When Zn8SeTe7 [Pmm2] (+3.6% shear strain between [100] and [001]) is calculated with LDA (remark: doubtful), the absorption index k at 193 nm is 2.461.
When orthorhombic TaPd3Rh5 [Imm2] is calculated with HSE06, the E_f is -0.31 eV per atom.
When orthorhombic IrCo3Ni [Imm2] (biaxially strained by -2% in the (010) plane) is calculated with rVV10, the net spin moment is 0.00 μB/atom.
We ran LDA on orthorhombic Li2Si3O7 [Pbcm] (+1.6% [100] uniaxial strain) and found that its computed E_gap is 5.31 eV.
When CO2 [Pa-3] (at 2 GPa) is calculated with SevenNet-l3i5+D3(BJ) (machine-learned potential), the average volume per atom is 12.8 Å³ per atom. Measurements on CO2 (Pa-3) at ambient pressure find a volume of 14.82 Å³/atom (150 K, diffraction).
We ran r2SCAN+D3(BJ) on trigonal Ga6Al2Se5S3 [P3m1] ((0001) in-plane biaxial strain of +3%, no out-of-plane cell relaxation) and found that its harmonic average of the effective mass of holes over crystal directions is 0.624 m_e, its total energy per atom referenced to zero strain is 16.64 meV atom⁻¹ and its average in-plane stress (tensile positive) is 3.696 GPa.
We ran MACE-MPA-0 (machine-learned potential) on MgVCo4Ga2 [P4/mmm] and found that its lowest q = 0 optical phonon frequency ν_opt (minus sign if imaginary) is 129.1 cm-1.
We ran SCAN on Mg4CdSnS6 [P2/m] (on the lattice of Mg4CdZnS6) and found that its computed E_g^dir is 2.218 eV.
When orthorhombic Ba4CuAuSi6 [Fmm2] is calculated with PBEsol, the mass density is 5.449 g/cm^3, the average nearest-neighbour interatomic distance is 2.733 Å, the unit-cell parameter a is 8.364 Å, the unit-cell parameter b is 9.860 Å, the unit-cell parameter c is 14.46 Å and the Au-site bond length averaged over the 3 nearest neighbours is 2.470 Å.
When Mg2Ru2Ga3 [C2/m] is calculated with PBEsol+DMFT, the largest screened d-shell local moment in the paramagnetic phase is 0.138 μB, the max. instantaneous d moment is 1.389 μB and the m*/m_band is 1.164.
When tetragonal Hf2ZrCo3 [P4/mmm] is calculated with r²SCAN (remark: doubtful), the Voigt–Reuss–Hill shear modulus is 78.84 GPa, the E_VRH is 200.2 GPa, the c11 is 251.2 GPa, the c12 is 92.01 GPa, the c13 is 88.19 GPa and the c33 is 262.5 GPa.
When Ge2SnSSe2 [Imm2] is calculated with LAK (remark: doubtful: it includes the strain energy of another functional's geometry), the E_f is -0.16 eV per atom.
We ran r²SCAN on orthorhombic In3Al2Sb2As3 [Imm2] and found that its average volume per atom is 28.6 Å³ per atom.
When rhombohedral Zr2Au2C [R-3m] (lattice fixed to that of Ti2Au2C) is calculated with vdW-DF-cx, the computed E_gap is 0.00 eV.
When tetragonal NbAu [P4/mmm] is calculated with r²SCAN (remark: doubtful: two programs disagree under PBEsol), the reflectance at 589 nm is 59.66 %, the n(589 nm) is 2.408, the absorption index k at 589 nm is 3.502, the n(193 nm) is 2.483 and the absorption index k at 193 nm is 2.331.
We ran LDA on NaLi2IrH6 [P-3m1] and found that its B_0 is 28 GPa.
When tetragonal SmAsO4 [I4_1/a] is calculated with PBEsol, the average volume per atom is 12.2 Å³ per atom.
We ran PET-OMAD-S (machine-learned potential) on monoclinic In2O3 [C2/m] and found that its average volume per atom is 12.3 Å³ per atom. Measurements on In2O3 (R-3c) find a volume of 12.61 Å³/atom (diffraction).
When trigonal SnGeC4 [P3m1] is calculated with PET-OMAD-S (machine-learned potential), the E_f is 1.12 eV per atom.
When rhombohedral K2TaNbO6 [R3m] is calculated with HSE06, the computed E_g^dir is 3.725 eV.
When tetragonal Ti5Pt3 [P4/mmm] is calculated with MACE-MPA-0 (machine-learned potential) (remark: doubtful: it relaxed to a cell whose proportions differ from the given one's by over 8%), the c44 is 81.81 GPa, the Poisson's ratio (Voigt–Reuss–Hill average) is 0.368, the longitudinal wave speed c_L in a polycrystal is 4.906 km s⁻¹, the transverse sound velocity v_t of the polycrystalline aggregate is 2.245 km s⁻¹ and the θ_D from the mean sound velocity is 298.9 K.
We ran PBEsol+DMFT on PtRhCo8 [P4/m] (+3% biaxial strain in the (001) plane) and found that its largest screened d-shell local moment in the paramagnetic phase is 1.049 μB, its max. instantaneous d moment is 1.721 μB and its m*/m_band is 2.838.
We ran vdW-DF-cx on Hf2ZrTiSe8 [C2/m] and found that its E_f is -1.34 eV per atom.
When Ca2TeF2 [P-3m1] (-1.5% biaxial strain in the (11-20) plane) is calculated with HSE06, the unit-cell parameter a is 4.146 Å, the unit-cell parameter c is 6.874 Å, the mass density is 3.928 g/cm^3, the average nearest-neighbour interatomic distance is 2.419 Å, the shortest bond length from F to its first coordination sphere is 2.253 Å and the first-shell F bond distance (max.) is 2.558 Å.